We ran GGA-PBE on BaFe₂HfO₆ in R3, no. 146 ((101̄0)-plane biaxial strain: +2%) and found that its maximum local spin moment is 3.749 Bohr magnetons, its E_strained − E_unstrained is 4.720 meV atom⁻¹ and its mean in-plane stress σ∥ (positive = tensile) is 2.782 GPa.
When PdCrO₂ in C2/m, no. 12 (uniaxial [010] strain of +1.5%) is calculated with GGA-PBE, the maximum local spin moment is 2.639 Bohr magnetons, the E_strained − E_unstrained is 1.575 meV atom⁻¹ and the σ_uniaxial (tensile > 0) is 3.143 GPa. As measured, unstrained PdCrO2 (delafossite, R-3m) has an ordered moment of 2.2 μB (single crystal, for Cr, 2 K, single-crystal neutron diffraction).
We ran LDA on Sc₂Ni₂N₃Cl₃ in P6̄m2, no. 187 and found that its maximum local spin moment is 1.161 Bohr magnetons.
We ran r²SCAN on Na₄MgMn₃F₁₂ in Cmmm, no. 65 and found that its maximum local spin moment is 4.620 Bohr magnetons.
When WMnO₄ in Cmmm, no. 65 is calculated with HSE, the maximum local spin moment is 4.270 Bohr magnetons. Measurements on WMnO4 (P2/c) find an ordered moment of 4.42 μB (for Mn).
When SrCu₃Mn₄O₁₂ in Im3̄, no. 204 is calculated with PBE+U, the maximum local spin moment is 3.750 Bohr magnetons.
When AgCd₃VO₆ in R3̄c, no. 167 is calculated with PBE+U, the maximum local spin moment is 0.000 Bohr magnetons.
When Na₃NiP₂O₈ in C2/c, no. 15 is calculated with PBE+U, the maximum local spin moment is 1.780 Bohr magnetons.